Within SevenNet-0 (machine-learned potential), fct FePt (-1.6% biaxial strain in the (001) plane) is found to have a volume of 13.8 Å³ per atom. In the lab, unstrained FePt (P4/mmm) shows a volume of 13.70 Å³/atom (diffraction).
Within PBE, Fe₇Co₅Ni₂ in Cmmm, #65 is found to have a net magnetic moment of 2.11 μB per atom.
Hf₂ZrO₆ in P3̄m1, #164 was studied in PBE0@PBE, where its computed smallest direct gap equals 6.353 eV.
Sc4YN5 in Immm was studied in r²SCAN, where its hole mass (harmonic mean over directions) equals 0.360 m_e, its shear modulus (Hill average) equals 154.6 GPa, its Young's modulus (Hill average) equals 369.1 GPa, its Poisson's ratio (Hill average) equals 0.194 and its longitudinal speed of sound in a polycrystal equals 9.340 km/s.
Within PBE, CeNi₄Cd in F4̄3m, #216 (-1.5% uniaxial strain along [001]) is found to have a volume of 14.8 Å³ per atom. Measurements on unstrained CeNi4Cd (F-43m) find a volume of 14.72 Å³/atom (diffraction).
A sheet of Sn3PbS2Se2 (+1.5% biaxial strain in its plane) was studied in PBEsol (remark: doubtful), where its ionization potential equals 4.63 eV.
ZrW₄N₅ in I4/m, #87 was studied in optB88-vdW, where its computed band gap equals 0.00 eV.
Within PET-MAD-S 1.6 (machine-learned potential), ordered PbS₀.₂Se₀.₂Te₀.₆ in I4mm, #107 (+1.6% uniaxial strain along [001]) is found to have a volume of 32.9 Å³ per atom.
Within r2SCAN+rVV10, HgSiBi₂ in P3m1, #156 is found to have a density of states within about 0.2 eV of the Fermi level of 0.476 states/eV per atom and a mean Fermi velocity of 4.707 10⁵ m/s.
Ga₂NAs in P4̄m2, #115 was studied in PBE, where its volume equals 17.1 Å³ per atom.
TiNbO4 in Cmmm was studied in r²SCAN, where its density equals 5.090 g/cm³, its mean distance to the nearest neighbour equals 1.987 Å, its lattice constant a equals 6.636 Å, its lattice constant b equals 6.771 Å, its lattice constant c equals 2.973 Å and its shortest distance from Nb to another atom equals 2.012 Å.
CoSc₂SnO₆ in P6̄m2, #187 was studied in PBE, where its net magnetic moment equals 0.33 μB per atom.
2H-NbTe₂ was studied in vdW-DF-C09, where its bulk modulus equals 47 GPa.
PbSi4C4Sn in R3m was studied in LAK (remark: doubtful), where its density of states within about 0.2 eV of the Fermi level equals 0.116 states/eV per atom.
WMn in Cmmm, #65 was studied in PBE, where its net magnetic moment equals 0.66 μB per atom.
Cd₂ZnN₂ in I4/mmm, #139 (-0.75% uniaxial strain along [110]) was studied in PET-OMAD-S (machine-learned potential), where its volume equals 14.4 Å³ per atom.
Within PBEsol, ordered Hf₀.₅Zr₀.₅O₂ in P4̄m2, #115 (+4.5% shear strain between [001] and [110]) is found to have a mean distance to the nearest neighbour of 2.062 Å, a shortest distance from Zr to its first shell of neighbours of 2.068 Å and a longest distance from Zr to its first shell of neighbours of 2.072 Å.
Au (+1.6% biaxial strain in the (001) plane, other dimensions held) was studied in PBEsol, where its density of states within about 0.2 eV of the Fermi level equals 0.290 states/eV per atom, its mean Fermi velocity equals 13.20 10⁵ m/s, its energy relative to the unstrained cell equals 8.698 meV/atom and its mean in-plane stress, positive in tension equals 4.987 GPa.
Ca2TiZrO6 in P4/mmm was studied in PBEsol, where its volume equals 12.6 Å³ per atom.
Within HSE06, ordered Si₀.₅Ge₀.₅ in Cm, #8 is found to have a computed band gap of 1.01 eV. Experiment gives Si0.5Ge0.5 (alloy, amorphous) an optical gap of 1.43 eV (film, hydrogenated a-Si,Ge:H, about 50 at.% Ge, magnetron sputtered, Tauc plot).
GaB₂N₃ in Cmcm, #63 was studied in rev-vdW-DF2, where its volume equals 10.0 Å³ per atom.
ordered Ba₀.₅Ca₀.₅SnO₃ in Amm2, #38 was studied in r²SCAN, where its density equals 6.238 g/cm³, its mean distance to the nearest neighbour equals 2.149 Å, its lattice constant a equals 8.138 Å, its lattice constant b equals 5.756 Å, its lattice constant c equals 5.806 Å and its mean distance from the Sn site to its 6 nearest neighbours equals 2.043 Å.
Within PET-OMAD-S (machine-learned potential), ordered Cd₀.₅Zn₀.₅S₀.₅Se₀.₅ in P3m1, #156 is found to have a volume of 23.5 Å³ per atom.
Within PET-OMAD-S (machine-learned potential), Pt₆AgZn in P4/mmm, #123 (remark: without LO-TO splitting) is found to have a highest zone-center phonon frequency of 199 cm⁻¹.